DFT results

tetragonal cobalt tetrafluoride (I4/mmm)
functional: r2SCAN+U
calculated band gap E_g: 0.0 eV

monoclinic BiI₅La₂ (C2/m)
functional: r2SCAN+D4
calculated band gap E_g: 0.9 eV

monoclinic Ac₂HfO₆Sr (P2₁/c)
functional: r2SCAN meta-GGA
calculated band gap E_g: 4.9 eV

Fr3AuSn4 (P-4m2)
functional: r2SCAN meta-GGA
calculated band gap E_g: 0.6 eV

orthorhombic CdCsHoTe₃ (Cmcm)
functional: DFT (PBE)
remark: 4f levels left out
calculated band gap E_g: 1.6 eV

orthorhombic F₆VZr (Imma)
functional: r2SCAN+U
calculated band gap E_g: 0.8 eV

NaLu2TaO4F4 (I-42m)
functional: DD-r2SCANH with spin-orbit coupling
calculated band gap E_g: 9.0 eV

orthorhombic potassium pentafluorotellurate (Pbcm)
functional: r2SCAN meta-GGA
calculated band gap E_g: 6.0 eV

K2PdBr5 (P4/mmm)
functional: HSE06 hybrid DFT
calculated band gap E_g: 0.8 eV

shortite C₃Ca₂Na₂O₉
functional: DFT (PBE)
calculated band gap E_g: 4.8 eV
measured: optical gap 6.05 eV (powder, UV cutoff edge in diffuse reflectance)

tetragonal H₄K₂Mg (I4/mmm)
functional: an optimally tuned hybrid
calculated band gap E_g: 6.1 eV

tetragonal As₂Li₂Sr (P4/mmm)
functional: r2SCAN+rVV10
calculated band gap E_g: 0.0 eV

orthorhombic CsSe₃Ta (Cmc2₁)
functional: HSE06 hybrid DFT
calculated band gap E_g: 0.5 eV

hexagonal Sb₅TiU₃ (P6₃/mcm)
functional: r2SCAN+rVV10
calculated band gap E_g: 0.0 eV

tetragonal silicon dioxide (I4̄2d)
functional: HSE06 hybrid DFT
calculated band gap E_g: 7.7 eV
measured: SiO2 (phase not stated): band gap 9.0 eV (300 K)

tetragonal BiFNi₂ScY₄ (I4/mcm)
functional: r2SCAN meta-GGA
calculated band gap E_g: 0.0 eV

KVO3 (Pbcm)
functional: GW (G0W0 from HSE06)
calculated band gap E_g: 5.9 eV
measured: band gap 3.1 eV (powder, 295 K, diffuse reflectance)

tetragonal KS₂Tl (I4/mcm)
functional: HSEsol
calculated band gap E_g: 2.4 eV

BaMn2GeTe (I4mm)
functional: HSE06 hybrid DFT
calculated band gap E_g: 0.6 eV

monoclinic CaCrO₅Si (C2/c)
functional: HSE06 hybrid DFT
calculated band gap E_g: 1.6 eV

spinel cobalt orthotitanate (Fd3̄m)
functional: r2SCAN+U+rVV10
calculated band gap E_g: 2.5 eV

rhombohedral AsHSi (R3)
functional: evGW0
calculated band gap E_g: 3.5 eV

ilmenite-type lithium metaarsenate (R3̄)
functional: HSE06 hybrid DFT
calculated band gap E_g: 5.9 eV

monoclinic Li₂Se₃Th (C2/m)
functional: HSE06 hybrid DFT
calculated band gap E_g: 2.7 eV